First-principles data

DD-r2SCANH predicts that GeSi2N4 in #227 (at a pressure of 7.5 GPa) has a theoretical smallest valence-to-conduction band gap at the same k-point of 5.441 eV.
DFT (LDA) predicts that BaSi2 in #191 (+1% uniaxial deformation along [11-20], cell otherwise fixed) has a theoretical bandgap of 0.00 eV. In the lab, unstrained BaSi2 (orthorhombic BaSi2 type, Pnma) shows a band gap of 1.3 eV (300 K, indirect).
PBEsol+D3(BJ) predicts that Se5S3 in #1 (remark: doubtful: it relaxed to a cell whose proportions differ from the given one's by over 8%) has a volume per atom of 23.7 A^3/atom.
r2SCAN+D3(BJ) gives CsAg3Br4 in #221 (remark: doubtful: it includes the strain energy of another functional's geometry) an excess enthalpy over a mechanical mixture of Fm-3m AgBr and Fm-3m CsBr of 272.6 meV per atom.
B1WC predicts that alpha-SnS in Pnma (-3.6% biaxial strain in the (010) plane) has a theoretical smallest valence-to-conduction band gap at the same k-point of 1.590 eV. In experiments on unstrained SnS (orthorhombic, Pnma), the smallest direct gap is 1.3 eV (approximate).
DSH gives In3ScO6 in #148 a theoretical smallest valence-to-conduction band gap at the same k-point of 4.745 eV.
HISS predicts that SrTiF6 in #166 has a theoretical bandgap of 7.58 eV.
SevenNet-l3i5 (machine-learned potential) gives InAl4N2P3 in #160 a bulk modulus K of 88 GPa.
PET-OMAD-S (machine-learned potential) gives Sc2RuNi in #123 an elastic tensor component C44 of 46.69 GPa, a Poisson's ratio (Voigt–Reuss–Hill average) of 0.306, a polycrystalline longitudinal sound velocity of 5.417 km s⁻¹, an aggregate shear-wave velocity V_S of 2.861 km s⁻¹ and a Debye temperature from elastic wave velocities of 381.3 K.
DFT-HSE06 gives YPdCu4 in #160 (with the lattice vectors of YPdAu4) (remark: without LO-TO splitting) an ω_max(Γ) of 172 1/cm.
DFT-r2SCAN gives ZnBe4Se2Te3 in #119 a ρ_calc of 4.959 g/cm³, an avg. NN distance r_NN of 2.373 Å, a length of lattice vector a of 3.928 Å, a unit-cell parameter c of 27.88 Å and an average Be-site bond length (4 nearest neighbors) of 2.370 Å.
DFT-r2SCAN gives LaCuOS in #67 a volume per atom of 18.3 A^3/atom. In experiments on LaCuOS (P4/nmm), the volume is 17.00 Å³/atom (diffraction).
DFT-r2SCAN gives LiCa2PO in #123 a formation energy from the elements of -1.96 eV/atom.
DFT-HSE06 gives Ga3AlP3Sb in #38 a lowest Γ-point phonon frequency excluding acoustic modes (imaginary reported as negative) of 58.30 1/cm.
LAK predicts that D022 VNi3 has a theoretical bandgap of 0.00 eV.
rMS-RPBEl predicts that LaZn3Al in #107 has a D(E) averaged from about 0.2 eV below to about 0.2 eV above E_F of 0.424 states/eV per atom.
GFN1-xTB (tight binding) gives GeSi9 in R3m an arithmetic mean of the Voigt and Reuss shear moduli of 44.86 GPa, a VRH-averaged elastic modulus E of 114.1 GPa, an elastic tensor component C11 of 149.8 GPa, an elastic tensor component C12 of 53.98 GPa, an elastic tensor component C13 of 45.65 GPa and an elastic tensor component C33 of 157.6 GPa.
DFT-PBEsol predicts that Zn5Se3STe in #8 (ε_biax = +2% in the (001) plane, all other strains zero) has a lowest Γ-point phonon frequency excluding acoustic modes (imaginary reported as negative) of 50.42 1/cm.
DFT-PBEsol gives CsTiO6Cl in #149 (biaxial ε_∥ = +2.4%, (0001) plane) an energy difference ΔE with respect to the unstrained lattice of 12.78 meV per atom and a direction-averaged in-plane stress σ_ip (positive for tension) of 5.435 GPa.
PET-OMat-S (machine-learned potential) predicts that Ga4TeS3Se2 in #8 has an arithmetic mean of the Voigt and Reuss shear moduli of 15.79 GPa, a VRH-averaged elastic modulus E of 38.95 GPa, an ω_max(Γ) of the simulation cell of 342.7 1/cm, a Poisson's ratio (Voigt–Reuss–Hill average) of 0.234, a polycrystalline longitudinal sound velocity of 3.417 km s⁻¹ and an aggregate shear-wave velocity V_S of 2.015 km s⁻¹.
HISS predicts that TaRuNiCu in #47 (biaxial ε_∥ = -0.8%, (001) plane) has a D(E) averaged from about 0.2 eV below to about 0.2 eV above E_F of 0.117 states/eV per atom, an energy difference ΔE with respect to the unstrained lattice of 2.443 meV per atom and a direction-averaged in-plane stress σ_ip (positive for tension) of -3.860 GPa.
DFT-PBEsol gives wurtzite InP (+1.5% uniaxial deformation along [1-100], cell otherwise fixed) an energy difference ΔE with respect to the unstrained lattice of 1.783 meV per atom and a σ (uniaxial, tension positive) of 1.653 GPa.
DFT-HSE06 predicts that zinc-blende CdTe (+4.5% shear, axes [001] and [110]) has a theoretical smallest valence-to-conduction band gap at the same k-point of 1.380 eV, an energy difference ΔE with respect to the unstrained lattice of 4.578 meV per atom and a τ_shear of 0.921 GPa. In the lab, unstrained CdTe (sphalerite, F-43m) shows a band gap of 1.5 eV (at Γ).
DFT-HSE06 gives SnGeSi4 in #156 a volume per atom of 22.8 A^3/atom.